Compound, Symmetry, Case, measured, Theory, Remark, Result
B1 N1 Ti2, No. 63, +3% strain applied along the [010] axis, -, DFT (PBEsol), -, cell volume per atom 10.1 Å³ per atom
ordered Hf₀.₇₅Ti₀.₂₅S₀.₅Se₁.₅, No. 156, -, -, HSE06+D3(BJ), doubtful: it includes the strain energy of another functional's geometry, formation enthalpy -1.52 eV/atom
Zr6PdBi2, P-62m, -, -, HSE06 hybrid DFT, -, density of states within about 0.2 eV of the Fermi energy 0.498 states/eV per atom
Bi1 Ge1 La1 N2 O2, No. 156, cell parameters taken from LaLuGeN₂O₂, -, DFT (PBEsol), -, average nearest-neighbor distance ⟨d_NN⟩ 2.034 angstrom; average of the 7 shortest interatomic distances from the Bi site 2.410 angstrom
C₁₆H₃₀Si₂, No. 2, -, "volume = 9.78 Å³/atom (178 K, diffraction)", PET-OMAD-S+D3(BJ) (machine-learned potential), -, cell volume per atom 8.6 Å³ per atom
C4H9N5, C2/c, "-1.5% biaxial strain in the (001) plane, other dimensions held", -, r2SCAN meta-GGA, -, m_e* 3.91 m₀
Ba2 Ge1 O2 S2, No. 11, -, -, DFT (PBEsol), -, cell volume per atom 21.7 Å³ per atom
ordered IrNiGe₁.₅Si₀.₅, No. 6, -, -, r2SCAN meta-GGA, -, d_min(Si–first shell) 2.377 angstrom; longest Si bond length in the first coordination shell 2.478 angstrom
Co3 Fe4, No. 139, -, -, SevenNet-0 (machine-learned potential), -, elastic constant C11 102.5 GPa; elastic constant C12 113.3 GPa; elastic constant C13 88.65 GPa; elastic constant C33 123.1 GPa; elastic constant C44 65.37 GPa
Ga1 Mn2 Ta1, No. 225, -, -, DFT (PBEsol), -, bulk modulus K 225 GPa
ordered TiNiSi₀.₅Ge₀.₅, No. 11, P = 8 GPa, -, DFT (PBEsol), "doubtful: the average over energy may be far from the value at the Fermi level itself, and can even change the other way", density of states within about 0.4 eV of the Fermi energy 0.497 states/eV per atom
Ca1 O2 Sn1, No. 59, -, -, HSE06+BSE, -, E_b^exc of the direct-exciton ground state 0.331 eV; lowest optically allowed excitonic transition energy 0.940 eV; strong-absorption onset (α = 10 μm⁻¹) 0.819 eV
As1 Ir1 O6 Rb1, No. 149, -, -, MACE-MPA-0 (machine-learned potential), -, Voigt–Reuss–Hill shear modulus 14.77 GPa; Young's modulus E in the Hill approximation 39.84 GPa; elastic constant C11 116.8 GPa; elastic constant C12 73.19 GPa; elastic constant C13 19.19 GPa; elastic constant C33 35.87 GPa
MoCoNiSi6, Imm2, -, -, r²SCAN+rVV10, -, density of states within about 0.2 eV of the Fermi energy 0.268 states/eV per atom
C4H7BrINS2, Cc, "-4.5% uniaxial strain along [100], other dimensions held", -, HSE06+D3, -, calculated band gap 3.64 eV
In4ZrTe4, P-1, "+2% uniaxial strain along [001], other dimensions held", -, DFT (PBEsol), -, "E_strain 2.207 meV/atom; σ (uniaxial, tension positive) 1.148 GPa"
Ag2 Cd6 Ga1, No. 164, -, -, DFT (PBEsol), -, formation enthalpy 0.04 eV/atom
Ba2 Pb1 S3, No. 164, "P3m1 chemical order, 33% hetero-pairs", -, HSE06 hybrid DFT, -, cell volume per atom 30.7 Å³ per atom
Ba2 Lu1 O6 Ru1, No. 225, -, a = 8.272 Å (diffraction), HSE06 hybrid DFT, -, density 7.565 g/cm3; average nearest-neighbor distance ⟨d_NN⟩ 2.168 angstrom; a 8.281 angstrom; average of the 6 shortest interatomic distances from the Lu site 2.193 angstrom
Mn1 Pt3, No. 123, -, -, PBEsol+DMFT, -, long-time d-shell moment in the paramagnet (maximum over sites) 3.595 μB; largest instantaneous d-shell magnetic moment 3.754 μB
CaMg6Lu, P-6m2, -, -, PBEsol+U, -, bulk modulus K 37 GPa
Al4 As2 N1 P1, No. 156, P = 2 GPa, -, r2SCAN meta-GGA, -, calculated smallest valence-to-conduction band gap at the same k-point 0.323 eV
Ba2 Bi1 S8 Sb3, No. 8, -, -, r²SCAN50, -, calculated smallest valence-to-conduction band gap at the same k-point 4.109 eV
Al2 Fe3 Si1, No. 164, "+2% biaxial strain in (0001), no Poisson relaxation", -, PBEsol+DMFT, -, long-time d-shell moment in the paramagnet (maximum over sites) 0.366 μB; largest instantaneous d-shell magnetic moment 1.666 μB; ratio of the quasiparticle effective mass to the band mass 1.489
Al3 Co1 Ti4, No. 8, -1% (001) biaxial strain, -, HSE06 hybrid DFT, -, density of states within about 0.2 eV of the Fermi energy 0.508 states/eV per atom; E_strain 1.573 meV/atom; direction-averaged in-plane stress σ_ip (positive for tension) -1.632 GPa
Rb2CsNbO4, I-42m, +3% shear strain between [001] and [100], -, PET-OMat-S+D3(BJ) (machine-learned potential), -, E_strain 0.907 meV/atom; shear stress 0.387 GPa
Ag3 Al3 Co2, No. 123, -, -, PET-OMat-S (machine-learned potential), without LO-TO splitting, ω_max(Γ) 305 cm-1
Bi4Sc4Se8TeS3, Pm, -, -, PET-MAD-S 1.6+D3(BJ) (machine-learned potential), without LO-TO splitting, ω_max(Γ) 302 cm-1
Bi2 O6 Te1, No. 64, -, -, DFT (PBEsol), -, m_e* 0.45 m₀
Al3GaPAs3, Cm, -, -, HSE06 hybrid DFT, -, calculated band gap 2.09 eV
indium(III) tungstate (In₂W₃O₁₂), No. 60, +1.5% (001) biaxial strain, unstrained In2W3O12 (Pbcn): volume = 18.38 Å³/atom (diffraction), HSE06 hybrid DFT, -, cell volume per atom 19.4 Å³ per atom
Co3 Cu1 O1, No. 221, -, -, BEEF-vdW, -, elastic constant C44 58.82 GPa; largest local magnetic moment (spin contribution) 1.333 μB; ν (Hill average) 0.313; longitudinal wave velocity of the polycrystalline aggregate 5.816 km/s; shear sound speed (polycrystalline) 3.033 km/s; Debye temperature Θ_D from the average sound velocity 455.2 K